Simulation summary

Ga₃InBSb₅ in R3m, No. 160 by PET-MAD-S 1.6 (machine-learned potential) => lowest optical phonon at the zone centre (negative if imaginary) 30.50 cm⁻¹
SnSb₂O₆ in C2/c, No. 15, -1.6% equibiaxial strain in (001) by M06-SX => computed band gap 0.75 eV
MoCa₂O₅ in C2, No. 5, -1.5% equibiaxial strain in (001) by GGA-PBEsol => energy relative to the unstrained cell 2.943 meV/atom, mean in-plane stress, positive in tension -1.841 GPa
HgCdBeSe₃ in Cm, No. 8 by PET-MAD-S 1.6 (machine-learned potential) => energy of formation -0.62 eV/atom
Hf₂PbBaO₆ in Pmm2, No. 25 by r²SCAN => volume 14.3 Å³/atom
VAuF₆ in R3̄, No. 148, +2% [0001] uniaxial strain by MACE-MPA-0 (machine-learned potential) => volume 16.5 Å³/atom
Sr3Al2Ge2 in Immm, -1.5% biaxial strain in the (100) plane by r²SCAN => lattice constant a 4.256 Å, lattice constant b 4.798 Å, lattice constant c 18.94 Å, density 3.968 g/cm³, mean distance to the nearest neighbour 2.879 Å, shortest distance from Sr to its first shell of neighbours 3.286 Å
PbSnGe₄Si₁₀ in Amm2, No. 38, +0.75% equibiaxial strain in (010) by HSE => computed smallest direct gap 0.967 eV
BaTiP2 in R-3m by PET-OMat-S (machine-learned potential) (remark: without LO-TO splitting) => top optical phonon 294 cm-1
Co3Ag6Sn2Bi in P3m1 by HSE => density of states within about 0.4 eV of the Fermi level 0.286 states/eV per atom, spin polarisation near the Fermi level -8.01 %, largest spin moment on one atom 2.064 μB
MoNbHfS₆ in R3, No. 146 by DFT-LDA (remark: not the ground state; doubtful: it includes the strain energy of another functional's geometry) => energy of formation -1.14 eV/atom
Ni₆PdPt₂Fe₃ in Pmm2, No. 25, 5 GPa by HSE => density of states within about 0.4 eV of the Fermi level 0.244 states/eV per atom, spin polarisation near the Fermi level -19.89 %, largest spin moment on one atom 3.623 μB
CoIr₄Zr₅ in P4/mmm, No. 123 by TASK => density of states within about 0.2 eV of the Fermi level 0.686 states/eV per atom, spin polarisation near the Fermi level 0.37 %, largest spin moment on one atom 1.506 μB
AuNiRh₂Mg₄ in R3̄m, No. 166 by SevenNet-0 (machine-learned potential) => elastic constant C44 22.52 GPa, Poisson's ratio (Hill average) 0.383, longitudinal speed of sound in a polycrystal 4.380 km/s, transverse speed of sound in a polycrystal 1.909 km/s, elastic Debye temperature 257.6 K
Ir₆HfGe₆ in P6/mmm, No. 191 by HSE => computed band gap 0.00 eV
AlSn in P-6m2 by MACE-MPA-0 (machine-learned potential) => volume 22.8 Å³/atom
pyrochlore In₂Si₂O₇, under +5.4% shear between [001] and [110] by GGA-PBEsol => computed smallest direct gap 2.440 eV
PtNiNb in Pma2, No. 28 by GGA-PBEsol (remark: without LO-TO splitting) => top optical phonon 376 cm-1
Ca₃SiO in Imma, No. 74 by HSE => computed band gap 0.62 eV; vs lab value: band gap = 0.87 eV (powder, diffuse reflectance)
CuAg₃Se₂ in R32, No. 155 by GGA-PBEsol => volume 20.3 Å³/atom
Nb₅Ba₂O₉ in P4/mmm, No. 123, +2% equibiaxial strain in (001) by WC => density of states within about 0.4 eV of the Fermi level 0.216 states/eV per atom
ordered MnGe₂Se₀.₅Te₂.₅ in C2/m, No. 12 by GGA-PBEsol (remark: not the ground state) => net moment 0.81 μB/atom
Fe₅Co in Amm2, No. 38, +0.8% [100] uniaxial strain by PBEsol+DMFT => largest lasting moment of a d shell in the paramagnet 0.526 μB, largest instantaneous moment of a d shell 1.917 μB, mass enhancement of the quasiparticles 1.618
NiCoMnV in Pmmm, No. 47 by r²SCAN (remark: doubtful: it relaxed to a cell whose proportions differ from the given one's by over 8%) => density of states within about 0.2 eV of the Fermi level 0.571 states/eV per atom, mean Fermi velocity 3.236 10⁵ m/s, spin polarisation near the Fermi level -82.76 %, largest spin moment on one atom 3.262 μB, orbital moment of the most magnetic element 0.015 μB
Pd₁₂Mn₃Ta in P4/mmm, No. 123 by SevenNet-0 (machine-learned potential) => volume 15.4 Å³/atom
ordered Zn₀.₇₅Mg₀.₂₅S in Cmmm, No. 65 by r²SCAN => volume 16.5 Å³/atom
GaIn₄AsBi₄ in R3m, No. 160, lattice parameters set to GaIn₄AsSb₄ values by GGA-PBEsol => density of states within about 0.2 eV of the Fermi level 0.150 states/eV per atom
CdBa₂Se₂F₂ in P4̄m2, No. 115 by GGA-PBEsol => shear modulus (Hill average) 24.84 GPa, Young's modulus (Hill average) 63.94 GPa, elastic constant C11 93.77 GPa, elastic constant C12 25.60 GPa, elastic constant C13 38.69 GPa
Rb₂GeSe₂O₈ in R3̄m, No. 166 by HSE => elastic constant C33 74.22 GPa, elastic constant C44 16.58 GPa, Poisson's ratio (Hill average) 0.292, longitudinal speed of sound in a polycrystal 3.990 km/s, transverse speed of sound in a polycrystal 2.163 km/s, elastic Debye temperature 286.5 K
Al₆Co₅ in Immm, No. 71, -0.8% [100] uniaxial strain by r2SCAN+rVV10 => density of states within about 0.4 eV of the Fermi level 0.398 states/eV per atom
Ga₂B₄N₃As₃ in Amm2, No. 38 by HSE06+D3(BJ) => computed smallest direct gap 1.538 eV, hole mass (harmonic mean over directions) 0.470 m_e
In₂Ba in P6/mmm, No. 191 by GGA-PBEsol => density 6.315 g/cm³, mean distance to the nearest neighbour 3.180 Å, lattice constant a 5.110 Å, mean distance from the In site to its 3 nearest neighbours 2.950 Å